Formula & Space group & System & Functional & Remark & Result & expt. \\
\hline
FrTl2NbS4 & I-42m, tetragonal & under uniaxial strain of -1.6% in the [110] direction & r2SCANh & - & calculated band gap 3.39 eV & - \\
Mg2InBi & P4/mmm, tetragonal & - & PBEsol & - & volume 24.5 Å³ per atom & - \\
wurtzite BeO & - & under uniaxial strain of +2% in the [11-20] direction & r²SCAN & - & energy relative to the unstrained cell 3.207 meV/atom; uniaxial stress, positive in tension 7.770 GPa & - \\
ZrSn2S2Se4 & P3m1 & - & LDA & - & hole mass (harmonic mean over directions) 0.554 m_e & - \\
Li3MgZn6Al2 & R3m, rhombohedral & - & r²SCAN & - & density 4.261 g/cm³; mean distance to the nearest neighbour 2.706 Å; lattice constant a 5.128 Å; lattice constant c 25.23 Å; mean distance from Mg to its 16 nearest neighbours 3.052 Å; mean distance from Li to its 16 nearest neighbours 3.042 Å & - \\
KTaO3 & Pm-3m & +1.2% uniaxial strain along [001] & r²SCAN & without LO-TO splitting & highest zone-center phonon 531 cm⁻¹ & unstrained KTaO3 (Pm-3m): highest zone-centre phonon 543 cm⁻¹ (powder, 300 K, infrared reflectivity) \\
Ca2LuS3 & P-3m1, trigonal & - & PET-OMat-S (machine-learned potential) & - & bulk modulus 66 GPa & - \\
ScZr2MgN & P4/mmm, tetragonal & - & HISS & - & calculated band gap 0.00 eV & - \\
ScHfZr2 & P4/mmm & - & HISS+SOC & - & calculated band gap 0.00 eV & - \\
Ir5Al4Ge & P4/mmm, tetragonal & - & r²SCAN & doubtful: the k-mesh, or the interpolation on it, may be too coarse; without LO-TO splitting & highest zone-center phonon 435 cm⁻¹ & - \\
V8Rh & I4/mmm, tetragonal & under uniaxial strain of -1.2% in the [001] direction & r²SCAN & - & lowest optical phonon at the zone centre (negative if imaginary) 147.6 cm⁻¹ & - \\
Sn2PtS6 & C2/m & - & rVV10 & without LO-TO splitting & highest zone-center phonon 316 cm⁻¹ & - \\
ScRhAu2 & P4/mmm, tetragonal & under uniaxial strain of -1.5% in the [110] direction & PET-MAD-S 1.6 (machine-learned potential) & - & volume 16.6 Å³ per atom & - \\
InGa2AlP4 & P-4m2, tetragonal & (001) plane strained biaxially by -0.5% & r²SCAN & - & lattice constant a 3.911 Å; lattice constant c 11.23 Å; density 3.916 g/cm³; mean distance to the nearest neighbour 2.388 Å; shortest distance from P to its first shell of neighbours 2.367 Å; longest distance from P to its first shell of neighbours 2.516 Å & - \\
LaThN2I & P21/m, monoclinic & pressure: 3 GPa & mTASK & - & calculated smallest direct gap 3.773 eV & - \\
Be3ZnSeTe3 & R3m, rhombohedral & - & r2SCAN+rVV10 & - & formation energy -0.53 eV per atom & - \\
Zr2AlN & R-3m, rhombohedral & - & HSE06 & - & calculated band gap 0.00 eV & - \\
YLa & P-3m1, trigonal & - & HSE06 & - & bulk modulus 31 GPa & - \\
Cs4Na2PAs & P-6m2, hexagonal & - & r2SCAN+SOC & - & electron effective mass 0.19 electron masses & - \\
Cd4HgS4Te & Imm2, orthorhombic & (001) plane strained biaxially by -2% & DD-r2SCANH+SOC & - & calculated smallest direct gap 1.088 eV & - \\
BSi2Sb & I-42d & - & PBEsol & - & formation energy 0.13 eV per atom & - \\
LiAg2NbS4 & P-42m, tetragonal & - & PBE0 & - & calculated band gap 3.19 eV & - \\
OsSi2 & P4/mmm, tetragonal & - & PBEsol & - & volume 14.5 Å³ per atom & - \\
CdY2Ag & P4/mmm, tetragonal & (001) plane strained biaxially by +2.4% & optB86b-vdW & - & volume 24.9 Å³ per atom & - \\